First-principles data

| crystal | symmetry | case | experiment | method | remark | result |
|---|---|---|---|---|---|---|
| cubic GaSb | - | Cl on the Sb site (Cl_{Sb}), 1 in every 16 substituted | undoped GaSb (F-43m): band gap 0.67 eV | HSE | - | calculated largest spacing between adjacent energy levels near the Fermi level 0.319 eV; calculated HOMO-LUMO gap 0.000 eV |
| tetragonal AgHg2InTe4 | I-42m, No. 121 | I on the Te site (I_{Te}), 1 in every 16 substituted | - | HSE | - | calculated largest spacing between adjacent energy levels near the Fermi level 0.446 eV; calculated HOMO-LUMO gap 0.000 eV |
| CsSrCl3 | P4/mbm | - | - | DFT-LDA | - | calculated largest spacing between adjacent energy levels near the Fermi level 4.762 eV; calculated HOMO-LUMO gap 4.762 eV |
| tetragonal SrCuTeF | P4/nmm, No. 129 | - | - | HSE | - | calculated largest spacing between adjacent energy levels near the Fermi level 2.601 eV; calculated HOMO-LUMO gap 2.601 eV |
| orthorhombic ordered Sn0.25Ge0.75O2 | Cmmm, No. 65 | P on the O site (P_{O}) (site 1 of 3), 1 in every 16 substituted | - | DFT-LDA | doubtful: the moment doesn't fit the electron count, so bands are partly filled on this k-mesh | calculated largest spacing between adjacent energy levels near the Fermi level 0.496 eV; calculated HOMO-LUMO gap 0.000 eV |
| chalcopyrite CdSnP2 | I-42d | - | band gap 1.17 eV | DD-r2SCANH | - | calculated largest spacing between adjacent energy levels near the Fermi level 1.233 eV; calculated HOMO-LUMO gap 1.233 eV |
| cubic Mg4HfSnO8 | F-43m, No. 216 | In on the Sn site (In_{Sn}), 1 in every 4 substituted | - | HSE | doubtful: the run may have ended in a false, metastable or unconverged electronic or spin state | calculated largest spacing between adjacent energy levels near the Fermi level 2.227 eV; calculated HOMO-LUMO gap 2.227 eV; largest on-site spin moment 0.171 Bohr magnetons |
| orthorhombic MgZn2O3 | Amm2, No. 38 | - | MgZn2O3 (alloy, P63mc): band gap 3.99 eV (film, optical transmission) | r²SCAN | - | calculated largest spacing between adjacent energy levels near the Fermi level 1.725 eV; calculated HOMO-LUMO gap 1.725 eV |
| cubic RbK2IrH6 | Fm-3m, No. 225 | neutral vacancy on the H sublattice (V_{H}), periodic cell with 30 atoms | - | mBJ | - | calculated largest spacing between adjacent energy levels near the Fermi level 2.356 eV; calculated HOMO-LUMO gap 2.356 eV |
| monoclinic ordered Sc0.875Al0.125N | P2/m, No. 10 | neutral vacancy on the Sc sublattice (V_{Sc}) (site 3 of 5), periodic cell with 32 atoms | - | r²SCAN | doubtful: the moment doesn't fit the electron count, so bands are partly filled on this k-mesh | calculated largest spacing between adjacent energy levels near the Fermi level 0.495 eV; calculated HOMO-LUMO gap 0.000 eV |
| monoclinic ordered W0.75Mo0.25S0.5Se1.5 | Cm, No. 8 | Nb on the W site (Nb_{W}) (next to 6 Se), 1 in every 6 substituted | - | HSE12s | - | calculated largest spacing between adjacent energy levels near the Fermi level 0.776 eV; calculated HOMO-LUMO gap 0.000 eV |
| monoclinic ordered Sc0.5Al0.5N | P2/m, No. 10 | neutral vacancy on the N sublattice (V_{N}) (site 3 of 4), periodic cell with 32 atoms | - | HSE | - | calculated largest spacing between adjacent energy levels near the Fermi level 0.988 eV; calculated HOMO-LUMO gap 0.000 eV |
| monoclinic ordered In0.2Ga0.2Al0.6P | Cm, No. 8 | - | - | HSE | - | calculated largest spacing between adjacent energy levels near the Fermi level 1.837 eV; calculated HOMO-LUMO gap 1.837 eV |
| monoclinic Ba2ZnO3 | C2/c, No. 15 | Pt on the Zn site (Pt_{Zn}), 1 in every 4 substituted | - | r2SCAN+rVV10 | - | calculated largest spacing between adjacent energy levels near the Fermi level 1.802 eV; calculated HOMO-LUMO gap 1.802 eV |
| rhombohedral La2PoH4 | R-3m, No. 166 | Bi on the Po site (Bi_{Po}), 1 in every 4 substituted | - | optB88-vdW | - | calculated largest spacing between adjacent energy levels near the Fermi level 0.929 eV; calculated HOMO-LUMO gap 0.000 eV |
| B8 MgTe | - | vanadium on the Mg site, 1 in every 36 substituted | undoped MgTe (F-43m): band gap 3.6 eV | DD-r2SCANH | doubtful: the step to a band edge, which was taken from another method's bands, may not hold here | calculated largest spacing between adjacent energy levels near the Fermi level 1.811 eV; calculated HOMO-LUMO gap 1.811 eV |